tetragonal Ni4Co in I4/m, No. 87 was studied in SevenNet-0 (machine-learned potential), where its volume equals 10.9 Å³ per atom.
Within PBEsol, tetragonal NiRuSr2Si2 in P-4m2, No. 115 is found to have a volume of 22.9 Å³ per atom.
rhombohedral NbKO3 in R-3, No. 148 was studied in r2SCAN, where its volume equals 15.2 Å³ per atom. In experiments on NbKO3 (P4mm), the volume is 12.98 Å³/atom (diffraction).
monoclinic Ta2Hf3S2Se8 in Cm, No. 8 was studied in r2SCAN+D3(BJ), where its volume equals 23.3 Å³ per atom.
tetragonal Cu2Rh5Mn in I4/mmm, No. 139 was studied in PBEsol, where its volume equals 12.8 Å³ per atom.
orthorhombic ZnP2 in Pna2_1, No. 33 was studied in HSE06, where its volume equals 20.0 Å³ per atom. When ZnP2 (P41212) is measured, the volume is 19.99 Å³/atom (diffraction).
Within PET-OMat-S+D3(BJ) (machine-learned potential), orthorhombic HgSe in Pnma, No. 62 is found to have a volume of 26.4 Å³ per atom. In experiments on HgSe (F-43m), the volume is 28.15 Å³/atom (diffraction).
Within r2SCAN, HgCd3S4 in Amm2 is found to have a volume of 25.6 Å³ per atom.
monoclinic AlSr in C2/m, No. 12 was studied in PBEsol, where its volume equals 35.7 Å³ per atom.
MoWTi4Al6 in Cm was studied in PBEsol, where its volume equals 15.4 Å³ per atom.
Within PBEsol, cubic GaNiCoTi in F-43m, No. 216 is found to have a volume of 12.1 Å³ per atom.
MoRuGe4 in P21/m was studied in PBEsol, where its volume equals 15.3 Å³ per atom.
Within AM05, tetragonal Pt2Ta5Ti in P-4m2, No. 115 is found to have a volume of 16.6 Å³ per atom.
Bi4P3Se in Pm was studied in HSE06, where its volume equals 26.4 Å³ per atom.
orthorhombic Bi5Pd2Zr4Sb in Fmm2, No. 42 was studied in PET-OMat-S (machine-learned potential), where its volume equals 24.3 Å³ per atom.
Within HSE06, tetragonal AlIn4Sb5 in I-4m2, No. 119 is found to have a volume of 33.8 Å³ per atom.
Within PET-MAD-S 1.6 (machine-learned potential), triclinic GaIn3Te3S in P1, No. 1 is found to have a volume of 27.3 Å³ per atom.
Ba3Sr2Ca in Pm was studied in r2SCAN, where its volume equals 58.8 Å³ per atom.
Within PBEsol, tetragonal Zn4PtY5 in P4/mmm, No. 123 is found to have a volume of 21.5 Å³ per atom.
monoclinic Co4Nb3TaP4 in Pm, No. 6 was studied in PBEsol, where its volume equals 12.4 Å³ per atom.
cubic ZnYMgCa in F-43m, No. 216 was studied in SevenNet-l3i5 (machine-learned potential), where its volume equals 26.0 Å³ per atom.
monoclinic Al4Ga6AsN3P6 in C2, No. 5 was studied in PBEsol, where its volume equals 17.1 Å³ per atom.
Within r2SCAN, tetragonal AuK5I4 in I4/mmm, No. 139 is found to have a volume of 43.3 Å³ per atom.
Within MACE-MPA-0 (machine-learned potential), orthorhombic IrCoTa2Ge2 in Cmm2, No. 35 is found to have a volume of 17.5 Å³ per atom.